Computed values

Sm3CuSi2 (Pnma)
functional: r²SCAN
formation energy from the elements: -0.7 eV/atom

Ba3Al2Sn2 (#71)
functional: r2SCAN+rVV10
formation energy from the elements: -0.7 eV/atom

Co3Al2B2 (#65)
functional: r²SCAN
formation energy from the elements: -0.3 eV/atom

Lu3AlO6 (#148)
functional: r²SCAN
formation energy from the elements: -3.7 eV/atom

strontium metaborate (#60)
functional: r2SCAN+rVV10
formation energy from the elements: -3.0 eV/atom

Ag2MgGeS4 (#111)
functional: r²SCAN
formation energy from the elements: -0.6 eV/atom

In2Se5 (#12)
functional: r2SCAN+rVV10
formation energy from the elements: -0.4 eV/atom

SrCuScS3 (#63)
functional: HSE
formation energy from the elements: -1.8 eV/atom

rock-salt HfC (Fm-3m)
functional: r²SCAN
formation energy from the elements: -1.1 eV/atom
experiment: formation enthalpy = -218.8 kJ/mol, or -1.134 eV/atom

SnP2Se3S3 (#146)
functional: r2SCAN+rVV10
formation energy from the elements: -0.3 eV/atom

Sc2Ni2Zn (P4/mbm)
functional: r²SCAN
formation energy from the elements: -0.4 eV/atom

Ag2GeTe3 (#9)
functional: r²SCAN
formation energy from the elements: -0.1 eV/atom

LaCuSi (#194)
functional: GGA-PBEsol
formation energy from the elements: -0.6 eV/atom

Cu8GeS6 (#33)
functional: r²SCAN
formation energy from the elements: -0.2 eV/atom
experiment: Cu8GeS6 (Pmn21): formation enthalpy = -429 kJ/mol (298 K, EMF)

cadmium diphosphide (#33)
functional: r²SCAN
formation energy from the elements: -0.2 eV/atom

sodium metagermanate (#19)
functional: HSE
formation energy from the elements: -1.8 eV/atom

AgZn2GaSe2S2 (#8)
functional: r2SCAN+rVV10
formation energy from the elements: -0.7 eV/atom

La2In3Sn3 (Pmmm)
functional: r²SCAN
formation energy from the elements: -0.6 eV/atom

SrReN3 (#57)
functional: r2SCAN+rVV10
formation energy from the elements: -0.7 eV/atom

GeSe2 (Fd-3m)
functional: r²SCAN
formation energy from the elements: -0.1 eV/atom
experiment: GeSe2 (P21/c): formation enthalpy = -102 kJ/mol, or -0.353 eV per atom (by combustion calorimetry in fluorine)

MgFeGe (P4/nmm)
functional: r²SCAN
formation energy from the elements: -0.2 eV/atom

hafnium oxysulfide (#198)
functional: r²SCAN
formation energy from the elements: -2.8 eV/atom

manganese mononitride (#216)
functional: r²SCAN
formation energy from the elements: -0.4 eV/atom

CuRuO4 (Cmmm)
functional: HSE
formation energy from the elements: -0.6 eV/atom

Zr3Te2 (#139)
functional: r2SCAN+D4
formation energy from the elements: -0.8 eV/atom

platinum monoboride (#166)
functional: r2SCAN+D4
formation energy from the elements: -0.2 eV/atom

Zr8N5 (#115)
functional: r²SCAN
formation energy from the elements: -1.5 eV/atom

HgGa2Se2 (#166)
functional: r2SCAN+D4
formation energy from the elements: -0.5 eV/atom

MnPd2Ag (I4/mmm)
functional: r²SCAN
formation energy from the elements: -0.3 eV/atom

TiW3P4 (#6)
functional: GGA-PBEsol
formation energy from the elements: -0.7 eV/atom

cubic spinel AgIn5S8 (#216)
functional: HSE
formation energy from the elements: -0.6 eV/atom

LuMn3B2 (#191)
functional: r²SCAN
formation energy from the elements: -0.3 eV/atom